| Formula | Symmetry | Functional | Total magnetic moment per atom [μB/atom] | expt. |
|---|---|---|---|---|
| ScFeGe2 | Pbam | DFT-r2SCAN | 0.00 | - |
| anticotunnite Na2S | - | r2SCAN+rVV10 | 0.00 | - |
| sigma-Ni2P2O7 | P21/c | r2SCAN+U+rVV10 | 0.00 | - |
| rhombohedral TlYSe2 | R-3m | r2SCAN+rVV10 | 0.00 | - |
| BaSn | Cmcm | DFT-r2SCAN | 0.00 | - |
| rhombohedral Ge4As2Te7 | R-3m | r2SCAN+rVV10 | 0.00 | - |
| cubic ordered Mg0.75Zn0.25Te | P-43m | r2SCAN+rVV10 | 0.00 | - |
| tetragonal Mg4Cu | I4/m | DFT-r2SCAN | 0.00 | - |
| orthorhombic YCr2B6 | Immm | DFT-PBEsol | 0.00 | - |
| tetragonal ordered CdTe0.2S0.8 | I-4m2 | r2SCAN+rVV10 | 0.00 | - |
| perovskite Mn2FeSbO6 | - | DFT-r2SCAN | 0.50 | Mn2FeSbO6 (ilmenite-type, Fe/Sb disordered, R-3): saturation moment per atom = 0.435 μB (ceramic, 10 K, SQUID magnetometry) |
| hexagonal SrIr3Ge2 | P6/mmm | DFT-r2SCAN | 0.00 | - |